When unstrained AlCu (C2/m) is measured, the volume is 14.03 Å³/atom (diffraction). According to PET-OMat-S (machine-learned potential), η2-AlCu (+1.6% biaxial strain in the (100) plane) has a volume of 14.3 Å³ per atom.
Measurements on GeO2 (P42/mnm) find a volume of 9.20 Å³/atom (diffraction). At the DFT (PBEsol) level, alpha-cristobalite GeO2 [P41212] shows a volume of 14.9 Å³ per atom.
According to DFT (PBE), MnFe4 [I4/mmm] (remark: doubtful) has a density of states within about 0.2 eV of the Fermi level of 0.944 states/eV per atom, a spin polarisation near the Fermi level of 9.62 % and a largest spin moment on one atom of 2.346 μB.
At the DFT (PBE) level, Ca2TiSiO6 [P4/mmm] (remark: doubtful) shows a hole mass (harmonic mean over directions) of 1.119 m_e.
According to PBE+D3(BJ), monoclinic tungsten molybdenum sulfide WMoS4 [Cm] has a volume of 17.3 Å³ per atom.
At the SevenNet-l3i5 (machine-learned potential) level, triclinic tantalum niobium oxide TaNbO5 [P1] (P1 order with 67% unlike pairs) shows a formation energy of -2.68 eV per atom.
At the DFT (PBE) level, orthorhombic Ge2Se2SnTe [Imm2] (remark: doubtful: it includes the strain energy of another functional's geometry) shows a formation energy of -0.22 eV per atom.
When Co2TiO4 (alloy, Fd-3m) is measured, the ordered moment is 2.11 μB (for Co, 1.6 K, neutron powder diffraction). According to PBE+U, orthorhombic cobalt orthotitanate (Co2TiO4) [Imma] has a largest spin moment on one atom of 2.670 μB.